Computed values

## trigonal SrSiVSbO8 (P3)
LDA+U results
volume: 12.5 Å³ per atom

## tetragonal YMnC (P42/mmc)
r2SCAN+rVV10 results
remark: not the ground state
density of states within about 0.2 eV of the Fermi level: 0.456 states/eV per atom
spin polarisation near the Fermi level: -29.00 %
largest spin moment on one atom: 2.892 μB

## tetragonal CrSn3 (I4/mmm)
HSE06 results
computed band gap: 0.00 eV

## LaCoGa6 (P4/mmm)
r2SCAN results
bulk modulus: 92 GPa

## rhombohedral PtCoO2 (R-3m)
r2SCAN results
lattice constant a: 2.822 Å
lattice constant c: 17.80 Å
density: 11.61 g/cm³
mean distance to the nearest neighbour: 1.921 Å
shortest distance from Co to its first shell of neighbours: 1.894 Å
longest distance from Co to its first shell of neighbours: 1.894 Å
measured: a = 2.823, c = 17.808 Å (delafossite, hexagonal setting, powder XRD)

## orthorhombic Ba2SnSb2 (Immm)
MACE-MPA-0 (machine-learned potential) results
shear modulus (Hill average): 16.04 GPa
Young's modulus (Hill average): 41.96 GPa
Poisson's ratio (Hill average): 0.308
longitudinal speed of sound in a polycrystal: 3.144 km/s
transverse speed of sound in a polycrystal: 1.657 km/s
elastic Debye temperature: 166.8 K

## rhombohedral MgVO3 (R-3), no spin
LDA results
remark: doubtful: it includes the strain energy of another functional's geometry
energy relative to the ferromagnetic start: 70.13 meV per V atom

## Sc2Sb2Se3Te3 (Pm), at 4 GPa
HSE06+D3 results
computed smallest direct gap: 0.624 eV

## tetragonal ZrAgGe (I4/mmm), on the lattice of ZrCuGe
r2SCAN results
density of states within about 0.2 eV of the Fermi level: 0.237 states/eV per atom

## orthorhombic CdGa3 (Cmmm), -1% uniaxial strain along [010]
PBEsol results
density of states within about 0.2 eV of the Fermi level: 0.346 states/eV per atom
uniaxial stress, positive in tension: -0.099 GPa

## tetragonal V5NiSi2 (P-4m2)
LDA results
density of states within about 0.2 eV of the Fermi level: 1.098 states/eV per atom

## tetragonal Zr3Rh2Pt (P4/mmm)
r2SCAN+SOC results
volume: 18.0 Å³ per atom

## orthorhombic RuF2Cl2 (Cmmm)
HISS results
remark: not the ground state
largest spin moment on one atom: 1.394 μB

## tetragonal CdZnS2 (P4/mmm)
N12 results
elastic Debye temperature: 333.1 K

## monoclinic BeCu2GeS4 (C2)
LDA results
volume: 16.4 Å³ per atom

## PbZn3SSe3 (Pmm2), +1% uniaxial strain along [010]
PBEsol results
volume: 24.7 Å³ per atom